DFT results

1. ordered Cd₀.₅Zn₀.₅Se [I4̄2d, #122]: DFT (LDA) calculated minimum vertical band gap 0.719 eV; vs experiment: Cd0.5Zn0.5Se (alloy, F-43m): band gap = 2.1 eV (experimental value quoted from Adachi's 2009 compilation)
2. GaO₃Sc [R32, #155], (0001)-plane biaxial strain: +2.4%: DFT (PBE) (remark: without LO-TO splitting) maximum zone-center phonon frequency (no LO-TO splitting) 596 1/cm
3. SiO2 [Fd-3m], -0.5% biaxial strain in the (111) plane: non-SCC DFTB (tight binding) lowest q = 0 optical phonon frequency ν_opt (minus sign if imaginary) -119.6 1/cm
4. Ga2PAs [P3m1]: HSE06@PBE calculated Eg 1.62 eV; vs experiment: GaP0.5As0.5 (alloy, F-43m): band gap = 2.05 eV
5. Ge₂O₈SiSn [Immm, #71]: PBEsol+D3 calculated Eg 1.71 eV
6. InLi₂O₄Sc [P3̄m1, #164]: MACE-MPA-0 (machine-learned potential) atomic volume 13.4 A^3/atom
7. GeSi2O6 [C222], at 12 GPa: DFT (PBE) (remark: doubtful) unit-cell edge length b 8.412 angstrom, unit-cell parameter c 5.748 angstrom
8. γ-O₇Si₂Y₂: MACE-MPA-0 (machine-learned potential) compression modulus 126 GPa; vs experiment: bulk modulus = 112 GPa (γ, ceramic)
9. ordered LiCl₀.₅Br₀.₅ [P3m1, #156], +2% biaxial strain parallel to (0001), zero out-of-plane strain: DFT (PBEsol) (remark: without LO-TO splitting) maximum zone-center phonon frequency (no LO-TO splitting) 347 1/cm
10. AlTaC2 [P3m1]: DFT (PBEsol) atomic volume 11.9 A^3/atom
11. Hf2GeSiO8 [Cmm2]: DFT (PBEsol) theoretical density 7.726 g/cm³, mean nearest-neighbour distance 1.873 angstrom, lattice constant a 6.428 angstrom, unit-cell edge length b 6.473 angstrom, unit-cell parameter c 6.051 angstrom, avg. NN distance at the Hf site (6 neighbors) 2.067 angstrom
12. Co₄NiSi₁₀ [C2/m, #12]: MACE-MPA-0 (machine-learned potential) compression modulus 191 GPa
13. GeNi [P6₃/mmc, #194]: DFT (PBE) enthalpy of formation -0.28 eV/atom
14. FeSe, sheet, +1.6% biaxial strain in its plane: PET-OMat-S (machine-learned potential) strain-induced change in total energy 3.281 meV atom⁻¹, mean in-plane stress (σxx + σyy)/2 (negative in compression) 0.906 N/m
15. Sb₂Te₃, two-dimensional (2D) nanosheet, biaxial in-plane strain ε = -1.5%: hybrid DFT (HSE06) E_vac − E_VBM 4.88 eV
16. SrTiO3 [Amm2], +3% uniaxial strain along [001]: DFT (PBEsol) strain-induced change in total energy 6.675 meV atom⁻¹, stress along the uniaxial loading direction (positive for tension) 5.748 GPa
17. CuNiTiZn [P4mm, #99]: DFT (PBE) enthalpy of formation -0.22 eV/atom
18. Ge2Ga2O5 [P-3m1]: DFT (LDA) (remark: doubtful: it includes the strain energy of another functional's geometry) enthalpy of formation -1.45 eV/atom
19. Cu₃LaPt₂ [P6/mmm, #191], uniaxial [11̄00] strain of -0.8%: DFT (r2SCAN) density of states within about 0.2 eV of the Fermi energy 0.270 states/eV per atom, strain-induced change in total energy 0.509 meV atom⁻¹, stress along the uniaxial loading direction (positive for tension) -1.120 GPa
20. CuOTl [Cmcm, #63]: DFT (LDA) (remark: doubtful: the gap is so narrow that the bands may be inverted) electron effective mass m* 0.12 mₑ
21. GeO₃Sn [Pm3̄m, #221]: DFT (PBEsol) lowest q = 0 optical phonon frequency ν_opt (minus sign if imaginary) -240.5 1/cm
22. L12 AlFe₃, magnetic moments reversed on every other (111) plane: WC net spin moment 0.00 Bohr magnetons per atom; vs experiment: AlFe3 (Fm-3m): saturation moment per atom = 1.3 μB
23. rhombohedral BiFeO₃, uniaxial [0001] strain of +2%: MACE-MPA-0 (machine-learned potential) (remark: not the ground state) strain-induced change in total energy 1.949 meV atom⁻¹, stress along the uniaxial loading direction (positive for tension) 2.418 GPa
24. IrO₄Rh [Cmmm, #65], (100)-plane biaxial strain: -1%: PW91 calculated Eg 0.00 eV